Simulation summary

r2SCAN gives MnFeCo4Ga2 (R3m) (R3m order with 75% unlike pairs) a ρ_calc of 8.768 g/cc, a ⟨dNN⟩ of 2.444 Å, a cell length a of 4.014 Å and a c-axis lattice parameter of 39.58 Å.

PET-OMat-S (machine-learned potential) gives Ta3Ti2W3 intermetallic (Immm, no. 71) a formation energy per atom of -0.04 eV/atom.

PBEsol+DMFT predicts that Ru3Rh2Co2 (R-3m) has a long-time d-shell moment in the paramagnet (maximum over sites) of 0.684 μB, a largest unscreened (instantaneous) d-shell local moment of 1.641 μB and a mass enhancement m*/m of 1.607.

r2SCAN gives the rubidium silver platinum fluoride RbAgPtF6 (P312, no. 149) a compression modulus of 24 GPa.

PBEsol gives Ba2C2Br (C2/c, no. 15) an average volume per atom of 26.9 Å3/atom.

mBJ predicts that AgH4WNTe4 (I-4, no. 82) has a median ħω of optical transitions of 2.479 eV.

LDA predicts that gamma titanium aluminide has a formation energy per atom of -0.45 eV/atom. Measurements on TiAl (P4/mmm) find a formation enthalpy of -72.7 kJ/mol.

r²SCAN+D3(BJ) predicts that beryllium chloride (Ibam, no. 72) (on the lattice of BeBr2) has a mh* (harmonic average over directions) of 3.451 m₀.